Computed values

crystal & symmetry & measured & functional & theoretical energy band gap [eV] \\
\hline
Mn$_{2}$Fe$_{21}$B$_{6}$ & Fm$\bar{3}$m & - & r²SCAN & 0.00 \\
Ga$_{5}$As$_{3}$S$_{3}$ & Pmm2 & - & DD-RSH-CAM with spin-orbit coupling & 1.98 \\
YScSe$_{3}$ & Cmcm & - & DD-RSH-CAM with spin-orbit coupling & 0.98 \\
As2Te2S & R-3m & - & HSE06+D3 & 0.84 \\
Cd2SnGeP4 & I-4 & - & r2SCAN+rVV10 & 1.06 \\
Hf$_{2}$Mo$_{2}$C$_{3}$ & R$\bar{3}$m & - & r²SCAN & 0.00 \\
Tl$_{2}$SnTe$_{3}$ & Pnma & - & HSE & 0.91 \\
Zr$_{2}$TiO$_{6}$ & P4$_{2}$/mnm & - & HSE & 4.24 \\
K$_{2}$MoF$_{6}$ & P$\bar{3}$m1 & - & r2SCAN+U & 1.79 \\
MgHg2Te3 & Imm2 & - & HSE & 0.94 \\
β-lithium metatitanate & C2/c & - & HSE & 4.76 \\
NaInTe$_{2}$ & I4/mcm & - & G0W0 with spin-orbit coupling & 1.66 \\
Y$_{8}$C$_{3}$N & R$\bar{3}$m & - & r²SCAN & 0.00 \\
ε-VO(PO4) & Cc & - & HSE & 3.30 \\
KSnAs & P6$_{3}$mc & optical gap = 0.65 eV (from a Tauc plot for an indirect gap, at an unstated temperature, by diffuse reflectance) & HSE & 0.92 \\
Cs$_{2}$Se$_{5}$ & P2$_{1}$2$_{1}$2$_{1}$ & - & DD-RSH-CAM with spin-orbit coupling & 2.28 \\